DFT results

LiSnN in P63mc
functional: r2SCAN+rVV10
volume: 15.0 Å³ per atom

LiAl(BF₄)F₃ in R3
functional: r2SCAN+rVV10
volume: 13.0 Å³ per atom

SbSI in C2/m
functional: r2SCAN+rVV10
volume: 30.4 Å³ per atom
experimental value: SbSI (Pnma): volume = 29.49 Å³/atom (diffraction)

CsGeBrCl₂ in Cm
functional: r2SCAN+rVV10
volume: 32.1 Å³ per atom